{"compound": "CdCu3S4", "space_group": "No. 156", "method": "LDA", "density of states within about 0.2 eV of the Fermi level [states/eV per atom]": 0.627, "shear modulus (Hill average) [GPa]": 15.12, "Young's modulus (Hill average) [GPa]": 43.07, "elastic constant C11 [GPa]": 110.4, "elastic constant C12 [GPa]": 84.65, "elastic constant C13 [GPa]": 78.32}
{"compound": "VMnB4", "space_group": "Pmmm", "method": "PBE", "density of states within about 0.2 eV of the Fermi level [states/eV per atom]": 0.414, "spin polarisation near the Fermi level [%]": 8.13, "largest spin moment on one atom [μB]": 1.677}
{"compound": "GeSb2SeTe3", "space_group": "No. 44", "method": "PET-OMat-S (machine-learned potential)", "volume [Å³ per atom]": 32.5}
{"compound": "La2Ag4TlCd", "space_group": "No. 123", "method": "PBE", "lowest optical phonon at the zone centre (negative if imaginary) [cm⁻¹]": -30.73}
{"compound": "KCr3O8", "space_group": "No. 12", "system": "-2% uniaxial strain parallel to [001]", "method": "PBEsol", "largest spin moment on one atom [μB]": 2.393, "energy relative to the unstrained cell [meV/atom]": 0.960, "uniaxial stress, positive in tension [GPa]": -0.774}
{"compound": "Hf2SnSiO8", "space_group": "No. 35", "method": "MACE-MPA-0 (machine-learned potential)", "remark": "without LO-TO splitting", "top optical phonon [cm⁻¹]": 791}
{"compound": "Cd2SSe", "space_group": "No. 123", "system": "under 2 GPa", "method": "PET-OMat-S (machine-learned potential)", "volume [Å³ per atom]": 21.7}
{"compound": "Sb4S3Se3", "space_group": "No. 6", "method": "PET-OMAD-S+D3(BJ) (machine-learned potential)", "bulk modulus [GPa]": 43}
{"compound": "V2S3Se", "system": "free-standing 2D crystal", "method": "LDA", "density of states within about 0.2 eV of the Fermi level [states/eV per atom]": 0.950, "spin polarisation near the Fermi level [%]": -2.45, "largest spin moment on one atom [μB]": 0.136}
{"compound": "VN", "space_group": "No. 186", "method": "TPSS", "remark": "doubtful", "density of states within about 0.2 eV of the Fermi level [states/eV per atom]": 0.476, "mean Fermi velocity [10⁵ m/s]": 2.262}
{"compound": "Pb2SeSO6", "space_group": "Pm", "method": "MACE-MPA-0 (machine-learned potential)", "volume [Å³ per atom]": 16.3}
{"compound": "AgCoO2", "space_group": "No. 166", "system": "+1.5% uniaxial strain parallel to [0001]", "method": "PBEsol", "lattice constant a [Å]": 2.831, "lattice constant c [Å]": 18.64, "density [g/cm³]": 7.652, "mean distance to the nearest neighbour [Å]": 1.958, "shortest distance from Ag to its first shell of neighbours [Å]": 2.149, "longest distance from Ag to its first shell of neighbours [Å]": 2.149, "experimental value": "unstrained AgCoO2 (3-layer polytype, R-3m): a = 2.873, c = 18.336 Å (powder)"}
{"compound": "MnBi2Te4", "system": "free-standing 2D crystal", "method": "r2SCAN", "electron affinity [eV]": 3.90}
{"compound": "trigonal Te", "system": "+1% isotropic strain within the (0001) plane", "method": "PBE", "strain normal to the (0001) plane [%]": -0.620}
{"compound": "BaSrHfSnO6", "space_group": "Pmmm", "system": "-1.6% uniaxial strain along [010]", "method": "r2SCAN+SOC", "mean electron mass [electron masses]": 0.37}
{"compound": "Ta4VN5", "space_group": "P-6m2", "method": "PET-OMat-S (machine-learned potential)", "volume [Å³ per atom]": 10.5}
{"compound": "orthorhombic NiGe", "space_group": "Pnma", "system": "+1% biaxial strain in the (010) plane", "method": "PBE", "density of states within about 0.2 eV of the Fermi level [states/eV per atom]": 0.337, "energy relative to the unstrained cell [meV/atom]": 1.215, "mean in-plane stress, positive in tension [GPa]": 1.558}
{"compound": "Mg3SeTe2", "space_group": "No. 44", "method": "CHGNet 0.3.0 (machine-learned potential)", "remark": "without LO-TO splitting", "top optical phonon [cm⁻¹]": 238}
{"compound": "MoVC2", "space_group": "No. 164", "method": "PBEsol", "energy of formation [eV per atom]": -0.12}
{"compound": "InNbC2", "space_group": "No. 186", "system": "-3% isotropic strain within the (0001) plane", "method": "PET-MAD-S 1.6+D3(BJ) (machine-learned potential)", "energy relative to the unstrained cell [meV/atom]": 15.67, "mean in-plane stress, positive in tension [GPa]": -5.751}
{"compound": "SnNb2S6", "space_group": "No. 164", "method": "PBE+D3(BJ)", "density of states within about 0.2 eV of the Fermi level [states/eV per atom]": 0.467, "shear modulus (Hill average) [GPa]": 31.85, "Young's modulus (Hill average) [GPa]": 77.50, "elastic constant C11 [GPa]": 153.8, "elastic constant C12 [GPa]": 36.61, "elastic constant C13 [GPa]": 12.69}
{"compound": "SnGeSi4", "space_group": "No. 156", "system": "uniaxially strained by +1.5% along [1-100], zero transverse strain", "method": "GFN1-xTB (tight binding)", "energy relative to the unstrained cell [meV/atom]": 1.851, "uniaxial stress, positive in tension [GPa]": 1.669}
{"compound": "CaMgPI", "space_group": "No. 160", "method": "PET-MAD-S 1.6 (machine-learned potential)", "energy of formation [eV per atom]": -1.36}
{"compound": "LuTaO4", "space_group": "No. 115", "system": "under 5 GPa", "method": "PBE", "lattice constant a [Å]": 3.552, "lattice constant c [Å]": 5.319, "density [g/cm³]": 10.39, "mean distance to the nearest neighbour [Å]": 2.082, "shortest distance from Lu to its first shell of neighbours [Å]": 2.147, "longest distance from Lu to its first shell of neighbours [Å]": 2.147, "experimental value": "LuTaO4 (phase not stated) at ambient pressure: density 9.75 g/cm³"}